Computed values

Within PBEsol, Zn substituting for Al in Pb2AlTaO6 in R-3 (1 in 4) (remark: doubtful) is found to have a ΔE_sub of 5.93 eV.

A (001)-oriented surface of orthorhombic Ti6Ru5Ir in Immm, No. 71 (6.5 Å thick) was studied in PBEsol, where its surface energy σ equals 2.82 J/m^2.

Within PBEsol, Zr substituting for Y in KYIn2Cl6 in R3 (1 in 4) is found to have a theoretical largest energy gap near the Fermi level of 2.841 eV and a theoretical energy gap between occupied and unoccupied states of 0.000 eV.

A neutral Hf vacancy in HfZrO4 in I41md (24-atom cell, from the pure elements) was studied in PBEsol, where its defect formation enthalpy ΔHf equals 16.62 eV.

Neutral Na_Li in trigonal NaLiBe2P2 in P-3m1, No. 164 (relative to the pure elements, supercell of 54 atoms) was studied in mBEEF (remark: doubtful: it includes the strain energy of another functional's geometry), where its defect formation enthalpy ΔHf equals 0.39 eV.

Within HSE06, a (100)-oriented surface of tetragonal Ta8Sn in I4/mmm, No. 139 (9.8 Å thick) is found to have an electronic DOS in a window of about ±0.2 eV centered on the Fermi energy of 0.703 states/eV per atom.

Within EAM (force field), orthorhombic Pt2Co3Cu3 in C222, No. 21 is found to have a bulk modulus B0 of 177 GPa.

Si_Ge (site 1 of 2) in trigonal Ti2Ge in P31m, No. 157 (site fraction 1/9) was studied in r2SCAN, where its lattice parameter a equals 6.915 Å, its lattice constant c equals 3.517 Å, its average distance from the dopant site to its 9 nearest neighbors equals 2.575 Å and its change in average atomic volume equals -0.399 %.

Experimentally, TiS2 (C2/m) has a volume of 39.12 Å³/atom (diffraction). tetragonal TiS2 (titanium disulphide) in P4_2/mnm, No. 136 was studied in MACE-MPA-0 (machine-learned potential), where its volume equals 19.6 A^3/atom.

Within LDA, monoclinic Cu4Si2SeS5 in Cm, No. 8 (remark: doubtful: it includes the strain energy of another functional's geometry) is found to have a formation energy referenced to the Cmc21 phases of Cu2SiS3 and Cu2SiSe3 of 0.445 meV atom⁻¹.

Ba_K in monoclinic K2CN2 (dipotassium cyanamide) in C2/m, No. 12 (site fraction 1/14) was studied in HSE06, where its ΔE_sub equals 1.08 eV.

tetragonal LaPtPdAl2 in P4/nmm, No. 129 was studied in HSE06 (remark: doubtful: it includes the strain energy of another functional's geometry), where its formation enthalpy equals -1.16 eV atom⁻¹.

S substituting for Se in Sb2Se2Te in R-3m (1 in 14) was studied in LDA (remark: doubtful: it includes the strain energy of another functional's geometry), where its ΔE_sub equals -0.20 eV.

S_Cl (site 3 of 6) in triclinic FeCl3 (iron trichloride) in P1, No. 1 (site fraction 1/24) was studied in rVV10 (remark: doubtful), where its theoretical largest energy gap near the Fermi level equals 0.335 eV.

As measured, undoped SrTiO3 (perovskite, I4/mcm) has a band gap of 3.22 eV (single crystal, 8 K, photoluminescence). Within DD-r²SCANH, neutral Sr_Ti in tetragonal strontium titanium trioxide (cell size N_atoms = 40) (remark: doubtful) is found to have a theoretical largest energy gap near the Fermi level of 2.727 eV.

S_O (2-fold site) in rhombohedral In6TeO12 in R-3, No. 148 (8.33% S doping) was studied in r2SCAN, where its lattice parameter a equals 9.837 Å, its lattice constant c equals 9.224 Å, its mean nearest-neighbor distance dNN of the dopant site equals 2.390 Å and its change in average atomic volume equals 6.131 %.

Within WC, neutral v_C in rhombohedral V2CGe in R3m, No. 160 (relative to the pure elements, supercell of 28 atoms) (remark: doubtful: it includes the strain energy of another functional's geometry) is found to have a defect formation enthalpy ΔHf of 1.84 eV.

Within AM05, neutral V_Mn (next to 4 Co and 4 Mn) in cubic Mn2CoIn in F-43m, No. 216 (cell size N_atoms = 32) (remark: doubtful) is found to have an electronic DOS in a window of about ±0.4 eV centered on the Fermi energy of 0.780 states/eV per atom, a spin polarization ratio near the Fermi energy of 16.65 %, a net μ_spin per cell of 8.809 Bohr magnetons and a maximum local spin moment of 3.093 Bohr magnetons.

A (110)-oriented surface of tetragonal Ca5AuZn4 in P4/mmm, No. 123 (10.2 Å thick) was studied in HSE06, where its electronic DOS in a window of about ±0.2 eV centered on the Fermi energy equals 0.670 states/eV per atom.

Within r2SCAN, neutral Al_i in orthorhombic SrCaAl4O8 in Imm2, No. 44 (cell size N_atoms = 42) is found to have a net μ_spin per cell of 1 Bohr magnetons and a maximum local spin moment of 0.072 Bohr magnetons.

Within HSE06, neutral V_Al (next to 4 As) in tetragonal GaAlAsSb in P-4m2, No. 115 (relative to the pure elements, supercell of 32 atoms) (remark: doubtful: it includes the strain energy of another functional's geometry) is found to have a defect formation enthalpy ΔHf of 4.30 eV.

Au_Zn in monoclinic Ba2ZnO3 in C2/c, No. 15 (site fraction 1/4) was studied in r²SCANh, where its theoretical largest energy gap near the Fermi level equals 2.441 eV, its theoretical energy gap between occupied and unoccupied states equals 1.452 eV, its net μ_spin per cell equals 1 Bohr magnetons and its maximum local spin moment equals 0.357 Bohr magnetons.

A (11-20)-oriented film of Mg2YAs2 (roughly 11 angstroms thick, using the ordered phase's crystallographic axes, outermost magnesium atoms replaced by indium) was studied in LDA, where its vacuum work function equals 3.97 eV.

Hf_Ta (site 3 of 4) in monoclinic Ta4NbN5 in Cm, No. 8 (site fraction 1/12) was studied in r2SCAN, where its lattice parameter a equals 12.62 Å, its cell parameter along the b axis equals 2.948 Å, its lattice constant c equals 5.866 Å, its average distance from the dopant site to its 6 nearest neighbors equals 2.259 Å and its change in average atomic volume equals 0.654 %.

Within PBEsol, tetragonal PdPtGe in P4/nmm, No. 129 is found to have a second-order elastic constant C33 of 329.6 GPa, a second-order elastic constant C44 of 8.39 GPa and a VRH Poisson's ratio of 0.421.

Within r²SCAN+rVV10, a (110)-oriented surface of tetragonal NaCuC2 in P4/mmm, No. 123 (13.1 Å thick) (remark: doubtful: it includes the strain energy of another functional's geometry) is found to have a surface energy σ of 0.31 J/m^2.

Neutral Si_Ba in trigonal barium silicide in P-3m1, No. 164 (cell size N_atoms = 27) was studied in r²SCAN+D4, where its electronic DOS in a window of about ±0.4 eV centered on the Fermi energy equals 0.287 states/eV per atom.

A (010)-oriented surface of orthorhombic Zn2SnSiN4 in Pmn2_1, No. 31 (11.2 Å thick) was studied in r²SCAN+D3(BJ)-ATM, where its surface energy σ equals 1.38 J/m^2.

A neutral La-on-Ca antisite in CaLaZn in I4mm (27-atom cell) was studied in HSE06, where its electronic DOS in a window of about ±0.4 eV centered on the Fermi energy equals 0.762 states/eV per atom.

Within r2SCAN, a (110)-oriented surface of tetragonal ZrPd4Zn5 in P4/mmm, No. 123 (4.3 Å thick) is found to have a mean nearest-neighbor separation of 2.598 Å, a slab thickness between the outermost nuclei of 2.439 Å and a shortest interatomic distance d_min of 2.532 Å.

Within PBEsol, Cl_B in rhombohedral Ba2Pt6BGe in R-3m, No. 166 (site fraction 1/4) is found to have a ΔE_sub of 2.87 eV.

A (11-20)-oriented surface of rhombohedral SrPd2In in R-3m, No. 166 (11.5 Å thick) was studied in r2SCAN, where its surface energy σ equals 0.96 J/m^2.